Ga7P6As (Imm2) | MACE-MPA-0 (machine-learned potential) | incompressibility: 79 GPa
WTiC2 (P4/mmm) | revPBE | incompressibility: 308 GPa
NiAu2PtSi4 (Pm) | MACE-MPA-0 (machine-learned potential) | incompressibility: 94 GPa
silver indium telluride (R3m) | PET-MAD-S 1.6 (machine-learned potential) | incompressibility: 37 GPa; vs measured: AgInTe2 (I-42d): bulk modulus 34.01 GPa (powder)
Sc2Ca2CAs2 (P-6m2) | SevenNet-l3i5 (machine-learned potential) | incompressibility: 73 GPa
As3Sb (Pm) | PET-OMat-S (machine-learned potential) | incompressibility: 41 GPa
MoIn2O6 (P-31m) | GGA-PBEsol | incompressibility: 196 GPa
indium nitride (F-43m) | GGA-PBE | incompressibility: 121 GPa; vs measured: InN (P63mc): bulk modulus 126 GPa (powder)
Al (Fm-3m) | GGA-PBE | incompressibility: 79 GPa; vs measured: bulk modulus 75.9 GPa (single crystal, from literature single-crystal elastic constants)
L10 AgAu | MACE-MPA-0 (machine-learned potential) | incompressibility: 103 GPa
KTlAs2F12 (P-1) | PET-MAD-S 1.6 (machine-learned potential) | incompressibility: 20 GPa
SiSn (P-3m1) | LDA | incompressibility: 58 GPa
BAlP2 (P-4m2) | r²SCAN | incompressibility: 117 GPa
TiSiC2 (P3m1) | PET-OMAD-S (machine-learned potential) | incompressibility: 181 GPa
In4TeSe2S (P3m1) | MACE-MPA-0+D3(BJ) (machine-learned potential) | incompressibility: 29 GPa
R8 silicon (R-3) | PET-MAD-S 1.6 (machine-learned potential) | incompressibility: 81 GPa; vs measured: bulk modulus 108 GPa (Si-XII (r8), pressure derivative fixed at 5, compression)
PtInPb (Imma) | PET-OMat-S (machine-learned potential) | incompressibility: 74 GPa
MoWV2Nb2 (C2/m) | SevenNet-0 (machine-learned potential) | incompressibility: 195 GPa
wurtzite gallium antimonide, lattice fixed to that of AlSb | GGA-PBE | incompressibility: 44 GPa; vs measured: unstrained GaSb (F-43m): bulk modulus 56 GPa (polycrystal, 298 K)
BAlPSb (Pmm2) | PET-OMat-S (machine-learned potential) | incompressibility: 79 GPa
cubic perovskite yttrium orthoaluminate | r²SCAN | incompressibility: 222 GPa; vs measured: YAlO3 (Pnma): bulk modulus 192 GPa
Ga3Al2P3Sb2 (R3m) | PET-OMat-S (machine-learned potential) | incompressibility: 60 GPa
carbon (Fd-3m) | GGA-PBEsol | incompressibility: 449 GPa; vs measured: bulk modulus 441.8 GPa (diamond, single crystal, ultrasonic measurement)
cubic SrZrO3 (Pm-3m), at 4.5 GPa | r²SCAN | incompressibility: 185 GPa; vs measured: SrZrO3 (Pnma) at ambient pressure: bulk modulus 157 GPa (powder, quoted from McKnight et al. and Knight and Bull)
MgAgY (P-62m) | GGA-PBEsol | incompressibility: 56 GPa
ScIn3O6 (R-3) | SevenNet-l3i5+D3(BJ) (machine-learned potential) | incompressibility: 161 GPa
cobalt (Fm-3m) | GGA-PBEsol (remark: doubtful) | incompressibility: 248 GPa; vs measured: bulk modulus 187 GPa (fcc)
NiWSi2 (P4/mmm) | MACE-MPA-0 (machine-learned potential) | incompressibility: 252 GPa
Cs3Cl2Br (Immm) | WC | incompressibility: 14 GPa
HfSeTe (P3m1) | LDA | incompressibility: 39 GPa
aluminum niobate (P2/c) | SevenNet-l3i5 (machine-learned potential) | incompressibility: 195 GPa
θ-TaN (P-6m2) | GGA-PBEsol | incompressibility: 365 GPa; vs measured: bulk modulus 351 GPa (powder, in situ high-pressure X-ray diffraction)